Crystal	Space group	experiment	Functional	Result
CuSe3Br	Pmna, orthorhombic	-	vdW-DF-cx	elastic stiffness coefficient c33 67.5 GPa; elastic stiffness coefficient c44 16.3 GPa; elastic stiffness coefficient c66 12.8 GPa
half-Heusler LuPtBi	-	a = 6.58 Å (half-Heusler (MgAgAs type), single crystal, X-ray diffraction)	RPBE	unit-cell edge length a 6.737 Å
cubic SrTiO3	Pm-3m	C44 = 121.5 GPa (single crystal, 300 K)	PBE	elastic stiffness coefficient c33 314 GPa; elastic stiffness coefficient c44 110 GPa; elastic stiffness coefficient c66 110 GPa
CsCl-type ScRh	-	-	r2SCAN	energy of cohesion 5.80 eV/atom